Simulation summary

* Se (space group P3121): r2SCAN+D4 (remark: doubtful: it relaxed to a cell whose proportions differ from the given one's by over 8%) elastic modulus C33 87.71 GPa, elastic modulus C44 20.34 GPa, Hill-averaged Poisson ratio 0.266 [measured: C33 = 74.1 GPa, C44 = 18.3 GPa (at room temperature, on a single crystal), Poisson's ratio = 0.27]